trigonal Al2CaSi2 (P-3m1, trigonal), (11-20) surface, 6.2 Å film / LDA / work function Φ: 4.3 eV
cubic Ag6Cl8Mg (Fm-3m, cubic), neutral vacancy on the Cl sublattice (V_Cl) (6-fold site), 30-atom cell, from the pure elements / PBEsol / formation energy E_f: 1.4 eV
trigonal PtSe3TeZr (P3m1, trigonal) / r²SCAN+D3(BJ) / lattice constant a: 3.818 Å / unit-cell parameter c: 11.77 Å
Cd4ZnSe4S (Cm) / Stillinger-Weber (force field) / aggregate shear-wave velocity VS: 2.444 km/s / Debye temperature from elastic constants: 273.1 K
orthorhombic ordered PtGe0.5Si0.5 (Pmn21, orthorhombic), (010) surface, 11.6 Å film / PBE / work function Φ: 4.8 eV
WSSe (P-3m1) / HSEsol / calculated band gap: 1.2 eV [experiment: WSSe (P3m1): optical gap 1.9 eV (film, 1 layer, 0 K, photoluminescence)]
orthorhombic Ir3O8Ru (Cmmm, orthorhombic), neutral vacancy on the O sublattice (V_O) (site 1 of 3), 24-atom cell / PBE / mean outward displacement of first-shell atoms from the defect site: -0.131 Å / largest displacement magnitude among host-lattice atoms: 0.199 Å
tetragonal Cd2SSe2Zn (I-4m2, tetragonal), (100) surface, 6.3 Å film / PBE / specific surface energy: 0.3 J m⁻²